| Compound | Symmetry | Case | Method | Result | measured |
|---|---|---|---|---|---|
| Cs5 Ge1 H3 N2 O3 | P1, #1 | gap: HSE06, wavelength: 589, thickness: 500 | r2SCAN with independent particles and HSE06's gap | spread of the onset of absorption between polarisations 0.64 eV; absorption coefficient at 589 nm 0.00 per μm; limiting solar efficiency of a film 500 nm thick 0.3 %; electronic permittivity by independent particles 3.16; Abbe number 27.4 | - |
| manganous oxide | I$\bar{4}$m2, #119 | - | hybrid DFT (HSE06) | formation energy -1.92 eV/atom | MnO (Fm-3m): formation enthalpy -385.2 kJ/mol (powder, tabulated thermochemical value) |
| Cr1 S3 Sc1 | P6$_3$22, #182 | - | hybrid DFT (HSE06) | calculated band gap 1.95 eV | - |
| F6 Sc1 Y1 | P2$_1$/m, #11 | - | DFT (r2SCAN) | density 4.48 g/cm³; energy above competing phases 35 meV/atom; cohesive energy 6.01 eV/atom | - |
| B2 Rh1 Sc3 | Pbcm, #57 | - | DFT-PBEsol | volume 14.7 Å³/atom | - |
| AgFeO(SeO3) | P21/c | - | r2SCAN+U+rVV10 | volume 12.3 Å³/atom | - |
| Cl1 O3 Sc1 Sr2 | P4/nmm, #129 | - | hybrid DFT (HSE06) | calculated least direct gap 5.86 eV | - |
| CaLaN | P4/nmm | - | r2SCAN+rVV10 | formation energy -1.00 eV/atom | - |
| F5 Ga1 Ni1 | P2$_1$2$_1$2, #18 | - | r2SCAN+U | formation energy -2.64 eV/atom | - |
| strontium molybdenum trioxide | C2/c, #15 | double counting: following, bands: r2scan, kelvin: 600 | r2SCAN+DMFT at 600 K, paramagnetic | paramagnet's gap by DMFT 0.0 eV; paramagnet's largest lasting local moment along one axis by DMFT 0.53 μB; largest instantaneous local moment along one axis by DMFT 1.70 μB | - |
| N1 O5 P1 | P2$_1$2$_1$2$_1$, #19 | - | r2SCAN+rVV10 | volume 12.2 Å³/atom | - |
| Al1 Cr3 S4 | Pm$\bar{3}$m, #221 | - | DFT (LDA) | magnetisation with spins free to turn 0.00 T; lead of the lowest order, collinear or not, over parallel spins 71 meV per magnetic atom | - |
| Ag2RhHfO5 | C2/m | - | DFT (r2SCAN) | volume 15.2 Å³/atom | - |
| B2 Ba1 C4 | Cmcm, #63 | - | DFT (r2SCAN) | density 3.66 g/cm³; cohesive energy 6.70 eV/atom; states at Fermi level 0.034 per eV per atom | - |
| CrZn3P4 | I-42m | - | r2SCAN+rVV10 | volume 19.2 Å³/atom | - |
| α-stannous sulfide | Pnma, #62 | - | r2SCAN+rVV10 | shear modulus 22 GPa; Young's modulus 54 GPa | shear modulus 14.5 GPa (ultrasonic pulse echo), Young's modulus 39.6 GPa (ultrasonic pulse echo) |